First-principles data

[SevenNet-l3i5 (machine-learned potential)] Mg2Zn3S2Te3 (R3m), (11-20) surface, 4.2 Å film: surface energy = 0.18 J/m^2
[HSE] Ga4Pd8Y (C2/m), Hg replacing Ga, substituted fraction x = 1/8: ΔE_sub = 1.44 eV
[GGA-PBEsol] (110) Ag3AlAu4 surface (P4/mmm), 4.2 Å slab: surface energy = 1.11 J/m^2
[r²SCAN] Ca2CoN2Ni (P42/mnm), P replacing N, substituted fraction x = 1/8 (remark: doubtful): ΔE_sub = 1.71 eV
[HISS] Mo6IrCu (Pm-3): electronic DOS in a window of about ±0.4 eV centered on the Fermi energy = 0.836 states/eV per atom
[r2SCAN+rVV10] TlCuSe (P4/nmm), sheet, 2 layers (remark: doubtful: two programs disagree under rev-vdW-DF2): separation of the outermost nuclei along the surface normal = 14.36 angstrom, average interlayer distance d = 8.479 angstrom
[PET-OMat-S (machine-learned potential)] TiNb4C4 (I4/m): V/N = 12.4 Å³/atom
[optPBE-vdW] (100) Ag2AlBO4 surface (I-4), 4.8 Å slab: electron affinity = 3.65 eV
[GGA-PBEsol] (010) ordered Ge0.75Si0.25 surface (Pmm2), H-passivated thin film, t = 19.5 Å: ionization potential = 4.13 eV
[EAM (force field)] alpha-PdTi: V/N = 16.6 Å³/atom; vs lab value: PdTi (Pm-3m): volume 16.08 Å³/atom (diffraction)
[rVV10] GePdSe4 (P2/m), two-dimensional (2D) nanosheet, 2-layer slab: electron affinity = 5.55 eV
[HSE] CuO6PoRa2 (Fm-3m), Br replacing Po, substituted fraction x = 1/4 (remark: doubtful: it includes the strain energy of another functional's geometry): ΔE_sub = 3.00 eV
[SCAN+rVV10] PbO2 (lead dioxide) (Pnnm), (100) surface plane, 12.5 Å slab: ionization potential = 7.96 eV
[GGA-PBEsol] KScSe2 (R3m), (11-20) surface, 13.8 Å film: ionization potential = 4.34 eV
[GGA-PBEsol] Zr2CrWTa4C8 (P-1) (remark: doubtful: it relaxed to a cell whose proportions differ from the given one's by over 8%): magnetic moment per atom = 0.10 μ_B/atom
[HSE] Sr4Sn2Bi5 (P-1), neutral Bi vacancy (site 3 of 3), 33-atom cell, from the pure elements (remark: doubtful: it includes the strain energy of another functional's geometry): formation energy = 0.43 eV
[GGA-PBEsol] F4O2Rb2Te (I4/m), neutral missing F atom, calculated in a cell of 36 atoms: net μ_spin per cell = 1 μB, largest atomic spin magnetic moment = 0.289 μB
[mBEEF] SrMgO2 (P3121) (remark: doubtful): mh* (harmonic average over directions) = 3.523 m0
[r²SCAN] Ag5Se (P-62m), (10-10) surface, 13.1 Å film: surface energy = 0.59 J/m^2
[GAM] Pb3ZnSTe3 (Amm2) (remark: doubtful: it relaxed to a cell whose proportions differ from the given one's by over 8%): V/N = 37.0 Å³/atom
[GGA-PBEsol] KAuO2 (Cmcm), neutral K vacancy, 48-atom cell (remark: doubtful: the moment doesn't fit the electron count, so bands are partly filled on this k-mesh): net μ_spin per cell = 0.775 μB, largest atomic spin magnetic moment = 0.030 μB
[DFT-LDA] Al6CoIrNi4 (I4mm), neutral Co antisite on the Ni site (site 1 of 4), calculated in a cell of 24 atoms: electronic DOS in a window of about ±0.4 eV centered on the Fermi energy = 0.500 states/eV per atom, net μ_spin per cell = 0.001 μB, largest atomic spin magnetic moment = 0.001 μB
[HISS] Nb3Rh7 (P-1): electronic DOS in a window of about ±0.4 eV centered on the Fermi energy = 0.458 states/eV per atom
[r²SCAN] CeS2 (P4/nmm), (100) surface, 4.0 Å film: electron affinity = 5.68 eV
[HSE] (11-20) ordered Ba0.5Sr0.5Au2 surface (P6/mmm), 9.5 Å slab: computed bandgap = 0.00 eV
[r²SCAN] YZr5Zn6 (Immm), neutral Zn vacancy (next to 1 Y, 6 Zn and 7 Zr), 24-atom cell: largest displacement of a host atom = 0.122 angstrom
[PBEsol+DMFT] Au4Cr3Pt (Cmmm) (remark: not the ground state): largest local d moment surviving at long times in the paramagnet = 4.431 μB, largest instantaneous d-electron local moment = 4.503 μB
[r2SCAN-L] Hf2N8Ti5Zr (R3m): electronic DOS in a window of about ±0.4 eV centered on the Fermi energy = 0.403 states/eV per atom
[GGA-PBEsol] (11-20) LiLuSTe surface (P3m1), 10.2 Å slab: electron affinity = 3.25 eV
[GGA-PBEsol] Cd4S2Se3Zn (C2): formation energy from the elements = -0.61 eV/atom
[HSE] CaCu2Ge2Y (P-3m1) (remark: doubtful: it includes the strain energy of another functional's geometry): formation energy from the elements = -0.62 eV/atom
[PET-OMat-S (machine-learned potential)] Ag7Au2Sn3 (Amm2), Al replacing Sn (next to 6 Ag and 6 Sn), substituted fraction x = 1/9: ΔE_sub = -0.24 eV